Simulation summary

| formula | symmetry | case | method | remark | V/N [Å³ per atom] | experimental value |
|---|---|---|---|---|---|---|
| GdIn₃ | Pm3̄m | - | r2SCAN+D3 | - | 24 | - |
| Cr₃B₄ | Immm | - | DFT (r2SCAN) | - | 8 | volume 8.20 Å³/atom (diffraction) |
| K₂O₂ | Cmce | - | hybrid DFT (HSE06) | - | 19 | volume 19.10 Å³/atom (diffraction) |
| AlB2-type NbB₂ | - | - | r2SCAN+D3 | - | 9 | - |
| EuGa₂Se₄ | Fddd | - | optB86b-vdW | - | 26 | volume 26.18 Å³/atom (diffraction) |
| cubic Laves phase LuIr₂ | - | - | BLYP | - | 18 | volume 17.18 Å³/atom (diffraction) |
| BiTeI | P3m1 | - | DFT (PBEsol) | - | 37 | - |
| KH3Se2O6 | Pbcn | - | revPBE | - | 17 | - |
| Na₂SrGeS₄ | R3c | - | MS2 | - | 23 | volume 23.15 Å³/atom (296 K, diffraction) |
| tetragonal TlInTe₂ | - | - | vdW-DF-cx | - | 32 | volume 32.38 Å³/atom (diffraction) |
| CaMgSi | Pnma | - | PBE+D3 | - | 22 | volume 22.68 Å³/atom (100 K, diffraction) |
| PtHg₂ | P4/mmm | - | BLYP | - | 25 | volume 21.33 Å³/atom (diffraction) |
| hcp Y | P6₃/mmc | - | B3LYP | - | 34 | volume 33.18 Å³/atom (diffraction) |
| HgCl₂ | Pnma | - | rVV10 | - | 27 | volume 27.37 Å³/atom (diffraction) |
| La₄Cu₆MnS₁₀ | P1̄ | - | PBE+U | - | 20 | volume 19.36 Å³/atom (diffraction) |
| spinel-type K₂Hg(CN)₄ | - | - | SCAN | - | 23 | volume 23.61 Å³/atom (diffraction) |
| MnGa₄ | Im3̄m | - | DFT (PBEsol) | - | 17 | - |
| Pd₂In₃ | P3̄m1 | - | vdW-DF2 | - | 24 | - |
| NaNO₂ | Imm2 | single point on the r2SCAN geometry | AFQMC | in a supercell of 12 atoms, carried to the infinite crystal by the RPA | 13 | volume 13.83 Å³/atom (diffraction) |
| spinel CdCr2Se4 | Fd-3m | - | rev-vdW-DF2 | - | 22 | volume 22.07 Å³/atom (diffraction) |
| Tl₂TeI₆ | P2₁/c | - | DFT (r2SCAN) | - | 42 | volume 40.12 Å³/atom (diffraction) |
| NaYbP₂S₆ | P1̄ | - | vdW-DF-cx | - | 22 | - |
| Nd₂Te₃ | Pnma | - | r2SCAN+D4 | - | 33 | volume 31.72 Å³/atom (153 K, diffraction) |
| spinel MnFe₂O₄ | Fd3̄m | - | DFT (PBE) | - | 11 | volume 10.96 Å³/atom (diffraction) |
| sigma-Ta2Al | P42/mnm | - | r2SCAN+D4 | - | 17 | - |
| UAl3 | Pm-3m | - | vdW-DF-cx | - | 19 | volume 19.23 Å³/atom (diffraction) |
| Y-211 (BaY₂CuO₅) | - | - | DFT (PBEsol) | - | 13 | volume 13.66 Å³/atom (293 K, diffraction) |
| BeAlSiO₄(OH) | P2₁/c | - | RPBE | - | 9 | volume 8.67 Å³/atom (diffraction) |
| RbCuZrS₃ | Cmcm | - | optB88-vdW | - | 23 | - |
| TlBiS₂ | R3̄m | - | r2SCAN+D4 | - | 27 | volume 26.59 Å³/atom (295 K, diffraction) |
| melilite-type Sr₂CdGe₂OS₆ | - | - | r2SCAN+D3 | - | 24 | - |
| Heusler Co₂FeGe | Fm3̄m | - | PET-OMATPES (a learned potential that was trained on r2SCAN), at its own relaxed structure and not DFT's | - | 12 | - |